{"formula": "AgIn2SbTe2", "sg": "Cm", "case": "Ge_In center, 1 in 12", "xc": "DFT-HSE06", "computed maximum gap around the Fermi energy [eV]": 0.267, "computed energy gap between occupied and unoccupied states [eV]": 0.000}
{"formula": "ordered Ge0.2Si0.8", "sg": "I4_1/a", "case": "As_Ge center, 1 in 8", "expt.": "Ge0.2Si0.8 (alloy, amorphous): optical gap = 1.62 eV (film, hydrogenated (a-Si1-xGex:H), glow discharge)", "xc": "GFN1-xTB (tight binding)", "computed maximum gap around the Fermi energy [eV]": 0.491, "computed energy gap between occupied and unoccupied states [eV]": 0.000}
{"formula": "CaLa2O4 (calcium lanthanum oxide)", "sg": "Fd-3m", "case": "neutral V_Ca center, 28-atom cell", "xc": "DFT-HSE06", "remark": "doubtful: the run may have ended in a false, metastable or unconverged electronic or spin state", "computed maximum gap around the Fermi energy [eV]": 4.353, "computed energy gap between occupied and unoccupied states [eV]": 0.000, "maximum local spin moment [μB]": 0.350}
{"formula": "Cd4Al6O12Te", "sg": "I-43m", "case": "Pb_Al center, 1 in 12", "xc": "PBEsol+D3(BJ)", "remark": "doubtful: the moment doesn't fit the electron count, so bands are partly filled on this k-mesh", "computed maximum gap around the Fermi energy [eV]": 1.407, "computed energy gap between occupied and unoccupied states [eV]": 0.000}
{"formula": "ordered In0.2Al0.8P0.4As0.6", "sg": "I-4m2", "case": "neutral Al_As center (next to 4 Al), 30-atom cell", "xc": "DFT-HSE06", "remark": "doubtful: a hybrid seldom loses a moment, so this one has probably kept a false state from its start", "computed maximum gap around the Fermi energy [eV]": 1.013, "computed energy gap between occupied and unoccupied states [eV]": 0.000, "total spin moment m_s of the cell [μB]": 0.000, "maximum local spin moment [μB]": 0.000}
{"formula": "La4Ti3O12 (lanthanum titanium oxide)", "sg": "R-3", "case": "Y_La center (6-fold site), 1 in 12", "expt.": "La4Ti3O12 (R-3): optical gap = 3.9 eV (at an unstated temperature, from a diffuse-reflectance Tauc plot, on a powder)", "xc": "DFT-HSE06", "computed maximum gap around the Fermi energy [eV]": 4.643, "computed energy gap between occupied and unoccupied states [eV]": 4.643}
{"formula": "1T-tin diselenide", "case": "P_Se center, 1 in 18", "expt.": "undoped SnSe2 (1T layered hexagonal (trigonal), P-3m1): band gap = 1.0 eV (optical absorption)", "xc": "vdW-DF", "computed maximum gap around the Fermi energy [eV]": 0.419, "computed energy gap between occupied and unoccupied states [eV]": 0.000}
{"formula": "Fr2AgInCl6 (francium silver indium chloride)", "sg": "Fm-3m", "case": "neutral V_In center, 40-atom cell", "xc": "DFT-HSE06", "computed maximum gap around the Fermi energy [eV]": 1.812, "maximum local spin moment [μB]": 0.406}
{"formula": "zircon-type scandium vanadate", "case": "Zn_V center, 1 in 6", "expt.": "undoped ScVO4 (I41/amd): optical gap = 3.49 eV (77 K, lowest band of the luminescence excitation spectrum)", "xc": "DFT-HSE06", "computed maximum gap around the Fermi energy [eV]": 2.031, "computed energy gap between occupied and unoccupied states [eV]": 0.000, "total spin moment m_s of the cell [μB]": 3, "maximum local spin moment [μB]": 0.617}
{"formula": "Rb2LiInF6 (rubidium lithium indium fluoride)", "sg": "Fm-3m", "xc": "DFT-HSE06", "computed maximum gap around the Fermi energy [eV]": 7.791, "computed energy gap between occupied and unoccupied states [eV]": 7.791}
{"formula": "SrZrGeO5", "sg": "C2/c", "case": "neutral Li_i center, 32-atom cell", "xc": "DFT-HSE06", "computed maximum gap around the Fermi energy [eV]": 5.285, "computed energy gap between occupied and unoccupied states [eV]": 0.000}
{"formula": "Cu2CdSnSSe3", "sg": "Cm", "case": "Cl_Se center (site 2 of 2), 1 in 12", "xc": "DFT-HSE06", "remark": "doubtful", "computed maximum gap around the Fermi energy [eV]": 0.434}
{"formula": "ordered Mg0.2Cd0.8S0.4Se0.6", "sg": "Cm", "xc": "DFT-HSE06", "computed maximum gap around the Fermi energy [eV]": 1.794, "computed energy gap between occupied and unoccupied states [eV]": 1.794}
{"formula": "Cs3MnO3 (cesium manganese oxide)", "sg": "P1", "case": "neutral V_O center (site 3 of 3), 28-atom cell", "xc": "DFT-HSE06", "computed maximum gap around the Fermi energy [eV]": 1.043, "computed energy gap between occupied and unoccupied states [eV]": 1.043, "total spin moment m_s of the cell [μB]": 0.000, "maximum local spin moment [μB]": 3.808}
{"formula": "delafossite silver indium oxide", "sg": "R-3m", "case": "Sc_Ag center, 1 in 7", "expt.": "undoped AgInO2 (α, delafossite, R-3m): band gap = 1.92 eV", "xc": "N12-SX", "computed maximum gap around the Fermi energy [eV]": 1.299, "computed energy gap between occupied and unoccupied states [eV]": 0.438}
{"formula": "chalcopyrite copper indium sulfide", "sg": "I-42d", "case": "Bi_In center, 1 in 8", "expt.": "undoped CuInS2 (chalcopyrite, I-42d): band gap = 1.53 eV (300 K)", "xc": "DFT-r2SCAN", "computed maximum gap around the Fermi energy [eV]": 0.576, "computed energy gap between occupied and unoccupied states [eV]": 0.576}
{"formula": "Cs-Li-Bi compound Cs2LiBi", "sg": "Cmcm", "case": "neutral Li_i center, 32-atom cell", "xc": "DFT-HSE06", "computed maximum gap around the Fermi energy [eV]": 0.820, "computed energy gap between occupied and unoccupied states [eV]": 0.000}
{"formula": "RbBaRhF6 (rubidium barium rhodium fluoride)", "sg": "F-43m", "case": "Ca_Rb center, 1 in 4", "xc": "DFT-PBEsol", "remark": "doubtful: the moment doesn't fit the electron count, so bands are partly filled on this k-mesh", "computed maximum gap around the Fermi energy [eV]": 1.887, "computed energy gap between occupied and unoccupied states [eV]": 0.000}
{"formula": "α-cristobalite beryllium fluoride", "sg": "P4_12_12", "case": "O_F center, 1 in 16", "xc": "DFT-HSE06", "computed maximum gap around the Fermi energy [eV]": 4.634, "computed energy gap between occupied and unoccupied states [eV]": 3.997, "total spin moment m_s of the cell [μB]": 1, "maximum local spin moment [μB]": 0.741}
{"formula": "GaAl4PAs4", "sg": "Cm", "case": "Ge substituting for As (site 4 of 4), 1 in 16", "xc": "DFT-PBEsol", "remark": "doubtful: it relaxed to a cell whose proportions differ from the given one's by over 8%", "computed maximum gap around the Fermi energy [eV]": 1.143, "computed energy gap between occupied and unoccupied states [eV]": 0.000}
{"formula": "copper(I) iodide", "case": "neutral I_Cu center in a sheet, 36-atom cell", "xc": "HISS", "remark": "doubtful: a label or description may not fit the structure that was computed", "computed maximum gap around the Fermi energy [eV]": 2.102, "total spin moment m_s of the cell [μB]": 2, "maximum local spin moment [μB]": 0.618}
{"formula": "Mg2SeI2", "case": "Cl_Se center in a sheet, 1 in 9", "xc": "HISS", "computed maximum gap around the Fermi energy [eV]": 3.818, "maximum local spin moment [μB]": 0.035}
{"formula": "YScTi2O7 (yttrium scandium titanium oxide)", "sg": "C2", "xc": "PBEsol+SOC", "computed maximum gap around the Fermi energy [eV]": 3.726, "computed energy gap between occupied and unoccupied states [eV]": 3.726}
{"formula": "Cs2SrSn2S4", "sg": "C2/m", "case": "Al substituting for Sn, 1 in 6", "xc": "PBEsol+D3(BJ)", "computed maximum gap around the Fermi energy [eV]": 0.435, "computed energy gap between occupied and unoccupied states [eV]": 0.000}